DFT results

Calculations on CoFe (Pm-3m) with DFT (PBEsol) yield a formation energy of -0.03 eV per atom. With DFT (PBEsol), we obtain for zinc-blende AlAs (F-43m) a volume of 22.8 Å³ per atom. Measurements on it find a volume of 22.67 Å³/atom (diffraction).